Calculated properties

| Formula | Space group | Case | observed | Theory | Remark | Result |
|---|---|---|---|---|---|---|
| trigonal SnSi4C5 | P3m1 | point defect Sn_i^×, simulation box of 30 atoms | - | PBE | - | largest host-atom relaxation distance 2.005 Å |
| 2H-SiC | P63mc | - | SiC (cubic, F-43m): smallest direct gap = 6.0 eV (300 K) | HSE06@PBE | - | computed smallest direct gap 5.063 eV |
| α-Al2O3 | R-3c | - | formation enthalpy = -1675.7 kJ/mol (corundum, single crystal, 298.15 K, combustion calorimetry) | r2SCAN | doubtful: it includes the strain energy of another functional's geometry | E_form -3.37 eV atom⁻¹ |
| rock-salt CaTe(110) surface | Fm-3m | 11.1 Å thick film | CaTe (Fm-3m): electron affinity = 3.53 eV (temperature dependence of conductivity and thermionic emission) | PBEsol | - | electron affinity 2.96 eV |